Calculated properties

When the point defect La_{Th} in zircon-type ThGeO4 (on 1 of 6 sublattice sites) is calculated with PBEsol (remark: doubtful), the substitution energy is 3.65 eV.

We ran r²SCAN+D4 on In4Se3S in C2/m (remark: doubtful: it includes the strain energy of another functional's geometry) and found that its formation energy is -0.68 eV per atom.

When MoCaSrBaO6 in F-43m is calculated with HSE06@PBE, the computed band gap is 3.92 eV.

When a (100) slab of ordered NiGe0.5Si0.5 in Pmn21 (5.0-Å-thick slab) is calculated with PBEsol, the density of states within about 0.2 eV of the Fermi level is 0.494 states/eV per atom.

We ran LDA on SnSSe in P3m1 and found that its volume is 23.0 Å³ per atom.

We ran rev-vdW-DF2 on an atomically thin sheet of alpha-PbO (1-layer-thick film) and found that its ionization energy is 4.83 eV.

We ran PBE on rock salt CsF and found that its volume is 28.6 Å³ per atom. Measurements on it find a volume of 27.11 Å³/atom (diffraction).

We ran PBEsol on a (110) slab of ZnBaF4 in Cmc21 (12.1-Å-thick slab) and found that its mean distance to the nearest neighbour is 2.086 Å, its distance between the film's outermost nuclei is 11.13 Å and its shortest distance between two atoms is 1.948 Å.

We ran PBEsol on PtTiSi2 in Pmn21 and found that its density of states within about 0.2 eV of the Fermi level is 0.357 states/eV per atom.

We ran optB88-vdW on ordered Zn0.25Cd0.75O in Pm-3m and found that its formation energy is -1.46 eV per atom.

When a (11-20) slab of ordered SnS0.5Te0.5 in R-3m (8.5-Å-thick slab) is calculated with PBEsol, the surface energy is 0.29 J/m².

When a (100) slab of Al4CuRu in I422 (11.9-Å-thick slab) is calculated with r²SCAN, the work function is 4.27 eV.

When a (10-10) slab of 2H-SiC (slab thickness 10.7 Å, H-passivated) is calculated with PBE+rVV10L (remark: doubtful: it includes the strain energy of another functional's geometry), the surface energy relative to the bulk and H2 molecules is 0.156 J/m².

When SrCaHfGeO6 in F-43m is calculated with PBEsol (remark: doubtful: the cell and its end members may not have kept one structure), the energy of mixing from Sr2HfGeO6 and Ca2HfGeO6 in the Fm-3m structure is 1.985 meV/atom.

We ran PBE on Sn3N4 in P31c (remark: doubtful: it includes the strain energy of another functional's geometry) and found that its formation energy is 0.34 eV per atom.

We ran LDA on a sheet of TaReS4 in Pm (1 layer) and found that its electron affinity is 4.36 eV.

When TiNbC2 in R-3m is calculated with PBE, the density of states within about 0.4 eV of the Fermi level is 0.309 states/eV per atom.

We ran SevenNet-0 (machine-learned potential) on the point defect Cl_{O} (next to 1 Cd and 3 Ga) in ordered CdIn0.5Ga1.5O4 in R-3m (on 1 of 16 sublattice sites) and found that its substitution energy is 1.99 eV.

When ReWMoTiS8 in Pmm2 is calculated with PBE+D3(BJ), the formation energy is -0.91 eV per atom.

When Se substituting for Cl in α-MgCl2 in R-3m (under +2% of biaxial strain in the (0001) plane, 6.25% Se) is calculated with PBE+D3(BJ), the lattice constant a is 3.689 Å, the lattice constant c is 17.27 Å, the mean distance from the doped site to its 3 nearest neighbours is 2.592 Å and the change in volume per atom is -0.402 %.

We ran PBEsol on Cr2O3 in R-3c and found that its computed widest gap near the Fermi level is 1.381 eV and its computed gap between filled and empty levels is 1.381 eV. As measured, Cr2O3 (R-3c) has a band gap of 3.3 eV (mostly optical).

We ran PBE on a (11-20) slab of BiKS2 in R-3m (4.2-Å-thick slab) and found that its surface energy is 0.20 J/m².

When a neutral As vacancy (site 6 of 7) in Ga4Al3As7 in R3m (56-atom cell) is calculated with PBEsol (remark: doubtful: the moment doesn't fit the electron count, so bands are partly filled on this k-mesh), the net spin moment of the cell is 0.778 μB and the largest spin moment on one atom is 0.053 μB.

When CdZn5Se3Te3 in P31m is calculated with PET-MAD-S 1.6 (machine-learned potential), the formation energy is -0.70 eV per atom.

We ran r²SCANh on N substituting for O in BiGaO3 in R3c (16.7% N) and found that its computed widest gap near the Fermi level is 2.030 eV, its computed gap between filled and empty levels is 1.260 eV, its net spin moment of the cell is 1 μB and its largest spin moment on one atom is 0.516 μB.

When a (10-10) slab of MoTaN2 in P-3m1 (7.5-Å-thick slab) is calculated with PBE, the work function is 4.35 eV.

When the neutral point defect Va_{Mo} (site 2 of 2) in MoN in P63/mmc (32-site supercell) is calculated with LDA, the density of states within about 0.4 eV of the Fermi level is 0.386 states/eV per atom.

We ran PBE on the neutral point defect Pb_{Ti} (site 2 of 2) in PbGaTi6 in P-6m2 (24-site supercell) and found that its mean outward shift of the defect site's first shell of neighbours is 0.060 Å and its largest shift of a host atom is 0.150 Å.

When a (010) slab of SnGe2Te3 in Cm (4.2-Å-thick slab) is calculated with PBE, the electron affinity is 4.00 eV.

When PdPtSi2 in Pmc21 is calculated with PBEsol, the formation energy is -0.68 eV per atom.

When WTaCN in Pmm2 is calculated with PBEsol, the density of states within about 0.4 eV of the Fermi level is 0.119 states/eV per atom, the shear modulus (Hill average) is 271.9 GPa, the Young's modulus (Hill average) is 660.1 GPa and the Poisson's ratio (Hill average) is 0.214.

When a (100) slab of Fe2As in P4/nmm (8.9-Å-thick slab) is calculated with PBE (remark: doubtful: it includes the strain energy of another functional's geometry), the surface energy is 1.27 J/m².